DFT results

Ge2Sb4Se3 [R-3m] by r²SCAN+rVV10 → bulk modulus 36 GPa
Cd9Br16 [R-3] by r²SCAN+rVV10 → bulk modulus 42 GPa
Na2CrReO6 [P21/c] by r²SCAN+U → bulk modulus 142 GPa
Ba3Ni2O6 [I4/mmm] by DFT-r2SCAN → bulk modulus 103 GPa
Co3B [I-4] by DFT-r2SCAN → bulk modulus 251 GPa
SnZr2Se5 [P3m1] by r²SCAN+rVV10 → bulk modulus 29 GPa
AlNaO2 [P41212] by r²SCAN+rVV10 → bulk modulus 86 GPa
AlTi6C4 [Cmcm] by DFT-r2SCAN → bulk modulus 191 GPa
Ag4WO5 [P4212] by DFT-r2SCAN → bulk modulus 69 GPa
TcNb3O10 [I4/mmm] by DFT-r2SCAN → bulk modulus 175 GPa
Os3Ba4O12 [R-3m] by DFT-r2SCAN → bulk modulus 121 GPa
troilite (FeS) by r²SCAN+rVV10 → bulk modulus 90 GPa [experimental value: bulk modulus 82 GPa (300 K, compression data)]
Fe12LaKO20 [F23] by r²SCAN+U → bulk modulus 76 GPa
Hg2Ag2Sr3P4 [P-3m1] by r²SCAN+rVV10 → bulk modulus 63 GPa
Li2Mn2GaTe5 [Cc] by DFT-r2SCAN → bulk modulus 30 GPa
Be12Ti [I4/mmm] by DFT-r2SCAN → bulk modulus 129 GPa [experimental value: bulk modulus 123 GPa]